Calculated properties

Compound & Space group & System & Functional & Remark & Result & experiment \\
\hline
Sr4AlVO8 & C2/m & - & r2SCAN & doubtful & directional harmonic mean hole mass ⟨1/m$_h$*⟩⁻¹ 3.541 m0 & - \\
L12 Fe$_3$Ga & - & spins ferromagnetic & PBEsol & - & magnetization M 1.7 μB per atom & - \\
platinum disulfide & P$\bar{3}$m1 & - & LDA & - & average volume per atom 16 Å3/atom & volume = 18.26 Å³/atom (diffraction) \\
wurtzite cadmium selenide & - & +1% uniaxial strain along [0001], other dimensions held & Stillinger-Weber (force field) & without LO-TO splitting & highest-frequency Γ mode without LO–TO splitting 258 cm^-1 & - \\
TiMoS$_4$ & P$\bar{6}$m2 & - & GFN1-xTB (tight binding) & doubtful: it relaxed to a cell whose proportions differ from the given one's by over 8% & average volume per atom 18 Å3/atom & - \\
PbHg2Zn2S5 & Imm2 & - & MACE-MPA-0 (machine-learned potential) & - & lowest q = 0 optical phonon frequency ν$_{opt}$ (minus sign if imaginary) 19.78 cm^-1 & - \\
ordered Li$_{0.5}$K$_{0.5}$Br & P4/mmm & - & PBE & - & computed E$_{gap}$ 3.0 eV & - \\
In$_3$AsSb$_2$ & I$\bar{4}$m2 & +0.75% biaxial strain in the (100) plane & PBEsol & - & unit-cell parameter c 19.21 Å; density 5.599 g/cm³; mean NN distance 2.750 Å; shortest bond length from As to its first coordination sphere 2.687 Å; largest As–ligand distance in the first coordination shell 2.697 Å; (100) out-of-plane strain -0.552 % & - \\
L21 TiRu$_2$Al & - & - & r2SCAN & - & K$_0$ 228 GPa & - \\
CoNi$_2$Sn$_6$ & I4/mmm & - & PBE & - & DOS near E$_F$ (about ±0.2 eV) 0.433 states/eV per atom; polycrystalline shear modulus in the Voigt-Reuss-Hill approximation 32.31 GPa; Young's modulus (Voigt–Reuss–Hill average) 85.28 GPa; stiffness matrix element C11 119.4 GPa; stiffness matrix element C12 67.15 GPa; stiffness matrix element C13 50.30 GPa & - \\
B3 beryllium selenide & - & +4.5% shear strain between [110] and [001] & PET-MAD-S 1.6 (machine-learned potential) & - & energy relative to the unstrained structure 7.918 meV/atom; stress in shear 3.229 GPa & - \\
Al$_4$TeSe$_2$S & P3m1 & +1.6% uniaxial strain along [1-100] & r2SCAN+D3(BJ) & - & electron band mass 0.46 m0 & - \\